DFT results

Formula, Space group, Case, Theory, Remark, Result, measured
NiCr2S4, Fd-3m, -, GGA-PBEsol, doubtful, lattice constant a 9.542 Å, -
ordered In₀.₇₅Ga₀.₂₅As, Pmm2, -, r2SCAN meta-GGA, -, lattice constant a 4.234 Å; b-axis lattice constant 8.483 Å; unit cell dimension c 6.006 Å, -
SrH₄O₂I₂, C2/m, -, HSE06 hybrid DFT, -, lattice constant a 10.83 Å; b-axis lattice constant 9.905 Å; unit cell dimension c 4.838 Å, -
Ti₄CrN₅, R3̄m, "point defect O_N (site 3 of 3), 20% O", r2SCAN meta-GGA, -, lattice constant a 2.995 Å; unit cell dimension c 36.53 Å; mean dopant–neighbour distance over the 6 closest atoms 2.203 Å; volume change per atom 0.989 %, -
PbCdSe₂, P6₃mc, -, r2SCAN meta-GGA, -, lattice constant a 4.246 Å; unit cell dimension c 15.69 Å, -
Rb2NiH4, I4/mmm, -, HSE06 hybrid DFT, -, lattice constant a 6.003 Å; unit cell dimension c 7.826 Å; density 2.751 g/cm3; average nearest-neighbor distance 1.939 Å; minimum atomic pair distance r_min 1.537 Å, -
Hg₂Zn₄S₃Se₃, P1, "point defect Al_Zn (site 2 of 4), 1 in 8", r2SCAN meta-GGA, -, lattice constant a 3.995 Å; b-axis lattice constant 6.643 Å; unit cell dimension c 10.81 Å; mean dopant–neighbour distance over the 4 closest atoms 2.373 Å; volume change per atom 1.800 %, -
La₂HfO₅, C2/c, "point defect Cl_O (site 1 of 3), 2.5% Cl", HSE06 hybrid DFT, -, lattice constant a 11.73 Å; b-axis lattice constant 5.632 Å; unit cell dimension c 7.999 Å; mean dopant–neighbour distance over the 2 closest atoms 2.536 Å; volume change per atom 1.971 %, -
BaSrPBr, R3m, -, r2SCAN meta-GGA, -, lattice constant a 4.578 Å; unit cell dimension c 22.95 Å, -
HfPdIn, P6̄2m, -, r2SCAN meta-GGA, -, lattice constant a 7.503 Å; unit cell dimension c 3.517 Å; density 11.62 g/cm3; average nearest-neighbor distance 2.773 Å; minimum atomic pair distance r_min 2.685 Å, -
PtTe, R3̄m, "point defect Sn_Pt, 7.14% Sn", r2SCAN+D3(BJ), -, lattice constant a 3.992 Å; unit cell dimension c 20.11 Å; mean dopant–neighbour distance over the 6 closest atoms 2.826 Å; volume change per atom 1.515 %, -
GdCu₄In, F4̄3m, "point defect Ca_Gd, 1 in 4", GGA-PBEsol, -, lattice constant a 7.156 Å; mean dopant–neighbour distance over the 16 closest atoms 3.001 Å; volume change per atom -0.069 %, -
TaNb₂WCo₈, P3m1, "point defect Zr_Nb (next to 12 Co, 1 Nb and 3 W), 1 in 6", r2SCAN meta-GGA, -, lattice constant a 4.706 Å; unit cell dimension c 7.691 Å; mean dopant–neighbour distance over the 16 closest atoms 2.815 Å; volume change per atom 0.698 %, -
ordered Cd₀.₈Zn₀.₂S₀.₂Te₀.₈, C2, -, r2SCAN meta-GGA, -, lattice constant a 6.334 Å; b-axis lattice constant 31.63 Å; unit cell dimension c 4.479 Å; density 5.533 g/cm3; average nearest-neighbor distance 2.708 Å; average distance between Te and its 4 nearest neighbours 2.781 Å, -
CuAlSTe, I2₁2₁2₁, "point defect Si_Al, 1 in 8", r2SCAN meta-GGA, -, lattice constant a 5.710 Å; b-axis lattice constant 5.702 Å; unit cell dimension c 11.12 Å; mean dopant–neighbour distance over the 4 closest atoms 2.492 Å; volume change per atom 0.161 %, -
hexagonal YH₃O₃, -, -, r2SCAN meta-GGA, -, lattice constant a 6.268 Å; unit cell dimension c 3.530 Å, "a = 6.24, c = 3.53 Å (Y(OH)3 type)"
Al₂SiO₅, Cmcm, -, HSE06 hybrid DFT, -, lattice constant a 3.529 Å; b-axis lattice constant 9.170 Å; unit cell dimension c 9.061 Å; density 3.670 g/cm3; average nearest-neighbor distance 1.773 Å; average distance between Si and its 6 nearest neighbours 1.795 Å, "Al2SiO5 (andalusite, Pnnm): density = 3.09 g/cm³"
Ir₇Rh, Fm3̄m, -, r2SCAN meta-GGA, -, lattice constant a 7.677 Å, -
Cu2Al2SSe3, C2, "As substituting for Se (site 2 of 2), 1 in 18", r2SCAN meta-GGA, -, lattice constant a 12.19 Å; b-axis lattice constant 5.523 Å; unit cell dimension c 5.524 Å; mean dopant–neighbour distance over the 4 closest atoms 2.361 Å; volume change per atom 0.124 %, -
Pb₂FeNbO₆, I4/mmm, "point defect Tl_Pb, 1 in 6", GGA-PBEsol, not the ground state, lattice constant a 5.611 Å; unit cell dimension c 7.922 Å; mean dopant–neighbour distance over the 12 closest atoms 2.873 Å; volume change per atom -1.145 %, -
Mn3NiP4, Pm, -, GGA-PBEsol, -, lattice constant a 5.211 Å; b-axis lattice constant 2.961 Å; unit cell dimension c 5.802 Å; density 6.445 g/cm3; average nearest-neighbor distance 2.231 Å; average distance between Ni and its 6 nearest neighbours 2.314 Å, -
Cu2HgSnTe4, I-42m, "S substituting for Te, 1 in 16", r2SCAN meta-GGA, -, lattice constant a 6.225 Å; unit cell dimension c 12.25 Å; mean dopant–neighbour distance over the 4 closest atoms 2.455 Å; volume change per atom -2.010 %, -
Pd₃Ni₄Ge₄, Imm2, "point defect Sb_Ge (9-fold site), 1 in 12", r2SCAN meta-GGA, -, lattice constant a 3.841 Å; b-axis lattice constant 10.86 Å; unit cell dimension c 7.204 Å; mean dopant–neighbour distance over the 9 closest atoms 2.609 Å; volume change per atom 1.738 %, -
LaRh₆Si₃Sb, P6̄m2, "point defect Ge_Si, 1 in 9", r2SCAN meta-GGA, -, lattice constant a 7.214 Å; unit cell dimension c 3.874 Å; mean dopant–neighbour distance over the 10 closest atoms 2.742 Å; volume change per atom 0.514 %, -
A15 Mo₃Ge, Pm3̄n, "point defect Nb_Mo, 1 in 24", r2SCAN meta-GGA, -, lattice constant a 4.941 Å; mean dopant–neighbour distance over the 14 closest atoms 2.880 Å; volume change per atom 0.429 %, -
Rb₂NaMgF₆, I4/mmm, "point defect Ba_Rb, 1 in 6", r2SCAN meta-GGA, -, lattice constant a 5.936 Å; unit cell dimension c 8.400 Å; mean dopant–neighbour distance over the 12 closest atoms 2.877 Å; volume change per atom -1.376 %, -
KTlPb₂Br₆, R3, -, HSE06 hybrid DFT, -, lattice constant a 8.106 Å; unit cell dimension c 20.68 Å, -
SrFe₂In₃, Cmcm, "point defect Ga_In (8-fold site), 1 in 12", r2SCAN meta-GGA, not the ground state, lattice constant a 10.97 Å; b-axis lattice constant 9.021 Å; unit cell dimension c 5.442 Å; mean dopant–neighbour distance over the 8 closest atoms 2.745 Å; volume change per atom -1.595 %, -
Sn₃PtS₇Se, Cm, "point defect Sb_Sn (next to 6 S), 1 in 6", r2SCAN meta-GGA, -, lattice constant a 12.62 Å; b-axis lattice constant 7.442 Å; unit cell dimension c 7.295 Å; mean dopant–neighbour distance over the 6 closest atoms 2.635 Å; volume change per atom 0.435 %, -
CePtSi, I41md, -, GGA-PBEsol, -, lattice constant a 4.071 Å; unit cell dimension c 14.64 Å, "a = 4.202, c = 14.484 Å (LaPtSi type)"
YPo, Fm3̄m, -, r2SCAN meta-GGA, -, lattice constant a 6.336 Å, a = 6.251 Å (X-ray diffraction)
Hf4Se5Te3, Pm, -, r2SCAN+D3(BJ), -, lattice constant a 6.531 Å; b-axis lattice constant 7.673 Å; unit cell dimension c 6.630 Å; density 7.458 g/cm3; average nearest-neighbor distance 2.718 Å; conventional unit-cell parameter β 91.79 degrees, -